Simulation summary

## Li2MgY3S6 (space group C2/m, #12)
PBEsol results
atomic volume: 19.2 Å³/atom

## Y2Al3Si2 (space group C2/m, #12)
r2SCAN results
atomic volume: 19.0 Å³/atom
measured: volume = 19.11 Å³/atom (293 K, diffraction)